Q: What does r2SCAN+rVV10 give for orthorhombic Ba20 Cs1 O20 (No. 65)?
A: The bulk modulus is 40 GPa.

Q: What does r2SCAN+D4 give for monoclinic Po3 Zr1 (No. 11)?
A: The bulk modulus is 32 GPa.

Q: What does r²SCAN give for FeIr3 (Pm-3m)?
A: The bulk modulus is 307 GPa.

Task: estimate the r2SCAN+D4 result for monoclinic H4 Li2 O6 W1 (No. 12).
Answer: bulk modulus 49 GPa

Q: What does r²SCAN give for orthorhombic Au9 Ca2 Mg3 (No. 21)?
A: The bulk modulus is 94 GPa.

Q: What does r²SCAN give for YInS2 (R-3m)?
A: The bulk modulus is 47 GPa.

Q: What does r²SCAN give for Ba3LaH9 (P3m1)?
A: The bulk modulus is 34 GPa.

Q: What does LDA give for trigonal Ir2 Pd1 (No. 164)?
A: The bulk modulus is 337 GPa.

Q: What does r²SCAN give for tetragonal Hf3 P3 S4 Si9 Ta4 Ti1 (No. 99)?
A: The bulk modulus is 151 GPa.

Task: estimate the r²SCAN result for trigonal Ba1 Cd1 O2 (No. 154).
Answer: bulk modulus 75 GPa

Q: What does r²SCAN give for cubic B6 Mn23 (No. 225)?
A: The bulk modulus is 104 GPa.

Task: estimate the r²SCAN result for orthorhombic La5 Si4 (No. 62).
Answer: bulk modulus 56 GPa

Task: estimate the r2SCAN+rVV10 result for Mg3In6SnTe6I8 (P3m1).
Answer: bulk modulus 20 GPa

Q: What does r²SCAN give for tetragonal Ir1 O6 Ta2 (No. 136)?
A: The bulk modulus is 252 GPa.

Q: What does r²SCAN give for hexagonal C6 Nb12 Si5 Sn1 (No. 189)?
A: The bulk modulus is 207 GPa.

Q: What does r²SCAN give for hexagonal Nb1 Ni3 (No. 194)?
A: The bulk modulus is 231 GPa.

Task: estimate the r²SCAN result for tetragonal Ac1 B6 C3 La2 Ni6 (No. 139).
Answer: bulk modulus 169 GPa

Q: What does r2SCAN+rVV10 give for triclinic Ba1 Ir1 O5 (No. 2)?
A: The bulk modulus is 70 GPa.

Task: estimate the r2SCAN+rVV10 result for Ba9Sb2Te6 (R-3).
Answer: bulk modulus 26 GPa

Task: estimate the r2SCAN+rVV10 result for chalcopyrite copper gallium telluride (No. 122).
Answer: bulk modulus 58 GPa
Experiment gives it a bulk modulus of 51.5 GPa (from speeds of sound).

Task: estimate the r²SCAN result for triclinic Al1 Ga1 In2 O6 (No. 2).
Answer: bulk modulus 158 GPa

Task: estimate the PBEsol result for rhombohedral Cd30 Ra1 S31 (No. 148).
Answer: bulk modulus 78 GPa

Q: What does r²SCAN give for tetragonal ordered Na0.5Li0.5F (No. 123)?
A: The bulk modulus is 62 GPa.

Q: What does r²SCAN give for orthorhombic Cu3 Mn2 Rb6 S8 Se4 Ta1 (No. 70)?
A: The bulk modulus is 20 GPa.